Simulation summary

r2SCAN meta-GGA run on ordered Mg0.5Zn0.5Se (R-3m, No. 166) finished: cell parameter a = 3.818 Å, unit cell dimension c = 18.68 Å
DFT (PBE) run on GaInCu2O4 (P-3m1, No. 164), Si-on-Ga substitution (Si_Ga), 1 in every 4 substituted finished: cell parameter a = 3.180 Å, unit cell dimension c = 11.70 Å, average distance from the dopant site to its 6 nearest neighbors = 1.885 Å, change in average atomic volume = -0.380 %
r2SCAN meta-GGA run on In2GaSb3 (Cm) finished: cell parameter a = 7.855 Å, unit-cell parameter b = 13.61 Å, unit cell dimension c = 4.528 Å
r2SCAN meta-GGA run on ordered Sn0.125Ge0.875 (Amm2, No. 38), As-on-Ge substitution (As_Ge) (site 2 of 5), 3.57% As-doped finished: cell parameter a = 4.112 Å, unit-cell parameter b = 8.215 Å, unit cell dimension c = 11.65 Å, average distance from the dopant site to its 4 nearest neighbors = 2.551 Å, change in average atomic volume = 1.008 %
r2SCAN meta-GGA run on rocksalt YbS (remark: doubtful) finished: cell parameter a = 5.557 Å, ⟨dNN⟩ = 2.779 Å, shortest interatomic distance = 2.779 Å; vs observed: a = 5.692 Å
r2SCAN meta-GGA run on HInO2 (Pmn21, No. 31) finished: cell parameter a = 3.294 Å, unit-cell parameter b = 4.603 Å, unit cell dimension c = 5.294 Å; vs observed: a = 3.27, b = 4.56, c = 5.26 Å (diffraction, on the paper's own axes)
r2SCAN meta-GGA run on Ti5Nb (P6/mmm), Zr substituting for Ti (14-fold site), 1 in 30 finished: cell parameter a = 4.629 Å, unit cell dimension c = 5.646 Å, average distance from the dopant site to its 14 nearest neighbors = 3.040 Å, change in average atomic volume = 1.109 %
DFT (PBEsol) run on MnP-type PdSi finished: cell parameter a = 5.585 Å, unit-cell parameter b = 3.421 Å, unit cell dimension c = 6.087 Å, calculated density = 7.682 g/cc, ⟨dNN⟩ = 2.434 Å, shortest interatomic distance = 2.434 Å; vs observed: a = 5.599, b = 3.381, c = 6.133 Å (diffraction, on the paper's own axes), density 7.69 g/cm³